First-principles data

With GGA-PBEsol, we obtain for trigonal Nb3Co2Cu intermetallic (P-3m1, #164) a near-Fermi-level density of states (DOS, window half-width ≈ 0.2 eV) of 0.836 states/eV per atom, a VRH shear modulus G of 54.59 GPa, a Hill-averaged Young's modulus of 150.2 GPa, a C11 of 313.8 GPa, a C12 of 155.1 GPa and a C13 of 134.8 GPa.

Calculations on wurtzite BP (P63mc) (-0.8% uniaxial strain along [11-20]) with GGA-PBEsol (remark: without LO-TO splitting) yield a highest optical phonon frequency at Γ of 817 cm^-1. When unstrained BP (zinc blende, F-43m) is measured, the highest zone-centre phonon is 794 cm⁻¹ (300 K, Raman scattering).

Calculations on cubic zirconium platinum boride (ZrPt3B) (Pm-3m, #221) with GAM yield a mean atomic volume of 15.4 Å³/atom.

With AM05, we obtain for KLuTe2 (R-3m) a formation energy per atom of -1.35 eV/atom.